When a Mo dopant on a Co site (Mo_Co) in ZrCo2 (space group Fd-3m, no. 227) (x_Mo = 6.25%) is calculated with PBE, the N(E) within ~0.4 eV of EF is 1.227 states/eV per atom.
We ran PBEsol on a neutral vacant P site (Va_P) (site 3 of 3) in B6P5N (space group Cm, no. 8) (36-atom supercell) (remark: doubtful: the moment doesn't fit the electron count, so bands are partly filled on this k-mesh) and found that its theoretical largest gap near EF is 0.826 eV and its theoretical HOMO-LUMO gap is 0.000 eV.
We ran PBE+D3(BJ) on a 2D form of tetragonal BiOI (1-layer-thick film) and found that its electron affinity is 4.67 eV.
We ran PBEsol on a (010)-oriented slab of NaO2 (about 8 Å thick, with carbon in place of the outermost oxygen) and found that its workfunction is 3.17 eV.
When the (100) face of TiSi (space group Cmmm, no. 65) (thickness t = 9.1 Å) is calculated with PBE, the mean distance to the closest neighbouring atom is 2.636 Å, the film thickness t from the outermost nuclear positions is 7.372 Å and the minimum atomic pair distance r_min is 2.610 Å.
We ran PBEsol on the (100) face of MgPbO2 (space group P4/nmm, no. 129) (thickness t = 4.0 Å) and found that its γ_surf is 0.70 J m-2.
When a 2D form of HfZrSn2N4Cl4 is calculated with PBEsol, the ΔHf is -1.09 eV/atom.
When a neutral Si-on-Pd antisite (site 1 of 2) in RuCoPd2Si8 (space group P2/m) (24-atom cell, from the pure elements) is calculated with r²SCAN (remark: doubtful: it includes the strain energy of another functional's geometry), the energy of formation is 2.15 eV.
When a Pt dopant on a Ni site (Pt_Ni) in C15 LaNi2 (sublattice concentration 1/16) is calculated with r²SCAN, the N(E) within ~0.4 eV of EF is 0.632 states/eV per atom.
We ran PBE on the (111) face of fluorite-type PtSn2 (thickness t = 11.2 Å) (remark: doubtful: it includes the strain energy of another functional's geometry) and found that its γ_surf is 0.45 J m-2.
When a sheet of NiV2O6 (space group C2/m) (1 layer) is calculated with rev-vdW-DF2, the maximum atom-resolved spin moment is 1.463 μB.
When a 2D form of WSeTe (space group P-3m1, no. 164) (4-layer stack) is calculated with rev-vdW-DF2, the IP is 4.37 eV.
We ran PET-OMat-S (machine-learned potential) on the (11-20) face of CuMnSe2 (space group R-3m, no. 166) (thickness t = 3.7 Å) and found that its γ_surf is 0.17 J m-2.
When the (110) face of MnFeNi (space group I4mm, no. 107) (thickness t = 8.6 Å) is calculated with r2SCAN+rVV10 (remark: doubtful: it includes the strain energy of another functional's geometry), the γ_surf is 1.44 J m-2.
We ran PBE+D3(BJ) on a 2D form of InGaSSe (space group P3m1, no. 156) (1-layer-thick film) and found that its electron affinity is 4.48 eV.
When the (001) surface of orthorhombic MnP (space group Pnma) (8.8 Å film) is calculated with PBE, the mean distance to the closest neighbouring atom is 2.274 Å, the film thickness t from the outermost nuclear positions is 8.008 Å and the minimum atomic pair distance r_min is 2.237 Å.
We ran PBE on W2MoSi6 (space group C222, no. 21) (remark: without LO-TO splitting) and found that its ω_max(Γ) is 412 1/cm.
When the (11-20) surface of Na2PdC2 (space group P-3m1) (8.9 Å film) is calculated with r²SCAN, the γ_surf is 0.49 J m-2.
We ran PBE on the (010) surface of CoFe (space group Cmme) (8.1 Å film) and found that its magnetic moment is 2.21 Bohr magnetons per atom.
When a neutral vacant Zn site (Va_Zn) (site 2 of 4) in CdZn2S3 (space group P3m1, no. 156) (36-atom supercell) is calculated with PBE, the theoretical largest gap near EF is 1.361 eV and the theoretical HOMO-LUMO gap is 0.000 eV.
We ran LDA on a 2D form of CdI2-type MgI2 (1-layer-thick film) and found that its ΔHf is -1.47 eV/atom.
When Zn2HfO4 (space group Fd-3m) is calculated with PBEsol, the V/N is 11.5 Å³/atom.
When ZnSiO3 (space group R32, no. 155) is calculated with PBE, the elastic tensor component C44 is 77.72 GPa, the Voigt-Reuss-Hill Poisson ratio ν_VRH is 0.332, the polycrystalline longitudinal elastic wave velocity vl is 7.853 km/s, the vt (polycrystal) is 3.936 km/s and the θD from the mean sound velocity is 627.4 K.
When Cu2MnSnS4 (space group Fmm2, no. 42) is calculated with LDA, the N(E) within ~0.4 eV of EF is 0.276 states/eV per atom, the electron spin polarization in an energy window around EF is 19.26 % and the maximum atom-resolved spin moment is 3.736 μB. Measurements on Cu2MnSnS4 (I-42m) find an ordered moment of 4.28 μB (single crystal, for Mn, 2 K, single-crystal neutron diffraction).
When the (100) face of KLaHf2O6 (space group Imm2, no. 44) (thickness t = 11.7 Å) is calculated with PBEsol (remark: doubtful: it includes the strain energy of another functional's geometry), the γ_surf is 1.23 J m-2.
When a 2D form of Ga3TeSe2 is calculated with PBE, the electron affinity is 3.94 eV.
We ran PBE on a neutral Ta-on-W antisite in YTaW4 (space group F-43m) (24-atom cell) and found that its N(E) within ~0.4 eV of EF is 0.509 states/eV per atom.
We ran MACE-MPA-0 (machine-learned potential) on a neutral vacant O site (Va_O) (next to 1 Ti) in orthorhombic perovskite BaTiO3 (-1.6% biaxial (001) strain, 30-atom supercell, elemental reference states) and found that its energy of formation is 5.01 eV.
When the (110) surface of ZnTe (space group F-43m) (4.4 Å film) is calculated with HSE06@PBE, the IP is 5.94 eV. Experiment gives the (110) surface of ZnTe (F-43m) an ionisation energy of 5.75 eV ((110) face).
When the (11-20) face of Ca2Cl3Br (space group P-6m2, no. 187) (thickness t = 9.4 Å) is calculated with revPBE+D3(BJ), the electron affinity is 1.77 eV.
When the (110) face of AlSb (space group F-43m, no. 216) (thickness t = 4.4 Å) is calculated with SevenNet-l3i5 (machine-learned potential), the γ_surf is 0.43 J m-2.
When a Sr dopant on a K site (Sr_K) (14-fold site) in K3NaCr2O8 (space group P-3m1, no. 164) (sublattice concentration 1/6) is calculated with PBE, the ΔE_sub is -1.27 eV.